First-principles data

Compound; Symmetry; System; Theory; Volume [Å^3/atom]; experiment
InAlAsSb; Pmm2; -; PET-MAD-S 1.6 (machine-learned potential); 28.7; -
NbS2Cl2; C2/m; -0.8% uniaxial strain along [100]; MACE-MPA-0+D3(BJ) (machine-learned potential); 21.6; unstrained NbS2Cl2 (C2/m): volume = 21.75 Å³/atom (diffraction)
SnCd2F6; I4/mmm; -; PET-MAD-S 1.6 (machine-learned potential); 14.0; -
InGa2AlO6; R3; +2% uniaxial strain along [0001]; MACE-MPA-0 (machine-learned potential); 10.5; -
Ba4HfSnNb2O12; P4/mmm; -; MACE-MPA-0 (machine-learned potential); 14.6; -
α-CdSO4; -; -; SevenNet-l3i5 (machine-learned potential); 13.1; volume = 12.12 Å³/atom (diffraction)
B2 FeRh; -; -; DFT (PBE); 13.6; volume = 13.41 Å³/atom (diffraction)
ZnCdSSe; Pm; -2% strain applied along the [010] axis; Stillinger-Weber (force field); 23.5; -
CuPt-ordered InGaP2; -; +1.5% strain applied along the [0001] axis; DFT (PBEsol); 22.9; -
InSbTe3; Immm; -; DFT (PBE); 31.9; -
LaYO3; P3m1; +0.75% uniaxial strain along [0001]; DFT (PBE); 15.3; -
TiTa; Cmmm; ε_biax = -1% in the (010) plane; DFT (r2SCAN); 17.4; -